First-principles data

r²SCAN run on orthorhombic NaSi2N3(110) slab (space group Cmc21) finished: surface energy γ = 1.56 J/m²
r²SCAN run on orthorhombic potassium erbium copper sulfide KEr2CuS4 (space group Cmcm) finished: formation energy from the elements = -1.93 eV atom⁻¹
r2SCAN+rVV10 run on orthorhombic lead palladium oxide PbPdO2 (space group Imma) finished: calculated density = 9.61 g/cm3, signed distance to the hull of all other phases (positive above) = -21 meV/atom, cohesion energy = 4.28 eV atom⁻¹
r²SCAN run on Sr2Pt (space group Pnma), (101) surface finished: work function Φ = 2.67 eV
GGA-PBEsol run on orthorhombic tantalum niobium carbide TaNbC (space group Pnma) finished: calculated density = 11.58 g/cm3, signed distance to the hull of all other phases (positive above) = -13 meV/atom, total DOS at the Fermi energy = 0.22 per eV per atom
GGA-PBEsol run on cubic vanadium nickel germanide V6NiGe(111) slab (space group Pm-3) finished: surface energy γ = 2.72 J/m²
r²SCAN run on cubic calcium hafnium nitride CaHfN2 (space group Fd-3m), neutral nitrogen vacancy defect finished: vacancy-induced change in total magnetic moment = 0.00 μ_B
r²SCAN run on Pd2IrSbTe2 (space group Pnma) finished: magnetic moment per atom = 0.00 μ_B/atom
r²SCAN run on triclinic Hf2ON2 (space group P1) finished: shear modulus μ = 108 GPa, Young's modulus E = 280 GPa
GGA-PBEsol run on trigonal zirconium nitride Zr11N12 (space group P-3m1) finished: calculated density = 7.11 g/cm3, signed distance to the hull of all other phases (positive above) = 51 meV/atom, total DOS at the Fermi energy = 0.26 per eV per atom
r2SCAN+rVV10 run on hexagonal nickel telluride Ni3Te (space group P63/mmc) finished: formation energy from the elements = 0.09 eV atom⁻¹
r²SCAN run on trigonal Ni15LiSi6Te6 (space group P-31m) finished: mean atomic volume = 15.4 Å3/atom
r²SCAN run on monoclinic gadolinium hafnium tantalum oxide GdHfTaO6 (space group P21/c) finished: shear modulus μ = 74 GPa, Young's modulus E = 192 GPa
r²SCAN run on monoclinic Tm-Zr-Ni compound Tm2ZrNi2 (space group C2/m), hydrogen interstitial (remark: 4f moments left out) finished: interstitial hydrogen binding energy = 0.99 eV, lattice volume expansion due to a single hydrogen interstitial = 1.5 Å3, change in total cell magnetisation on addition of one hydrogen atom = -1.4 μ_B
RPBE run on trigonal Ni7Mo3Ta2P11S2(0001) slab (space group P3m1), slab: large finished: *CH3 adsorption energy ΔE from RPBE = 0.99 eV
the study of doping limits (r2SCAN+rVV10, against HSE06's band edges) run on monoclinic potassium thallium gallium sulfide KTlGa2S4 (space group C2/c) finished: p-type doping limit relative to the valence band maximum = 0.20 eV, n-type Fermi-level limit below EC = 0.89 eV
HSE06 run on rhombohedral Zr4Cu3N4S4 (space group R-3m) finished: calculated band-gap energy = 0.00 eV
HSE06 run on orthorhombic magnesium cobalt scandium oxide Mg3Co2Sc2O8 (space group Fmmm) finished: calculated smallest direct gap = 4.08 eV, calculated density = 4.41 g/cm3
PBEsol ΔSCF, scaled to measurement run on Cs2KLuH6 (space group Fm-3m) finished: predicted lowest Ce³⁺ 4f → 5d excitation energy = 2.28 eV
r²SCAN run on orthorhombic GaCuLi2Cs2S4 (space group Ibam) finished: mean atomic volume = 23.3 Å3/atom
r²SCAN run on AlB2-type GdB2(10-11) slab finished: surface energy γ = 1.65 J/m²
r²SCAN run on KGaO2 (space group I-42d) finished: formation energy from the elements = -2.04 eV atom⁻¹
r²SCAN run on MgCr2Pt9 (space group Cmmm) finished: shear modulus μ = 94 GPa, Young's modulus E = 248 GPa
r²SCAN run on orthorhombic Au-In-Sn compound Au3InSn (space group Pmmn) finished: calculated density = 12.88 g/cm3, signed distance to the hull of all other phases (positive above) = 26 meV/atom, cohesion energy = 3.33 eV atom⁻¹, total DOS at the Fermi energy = 0.37 per eV per atom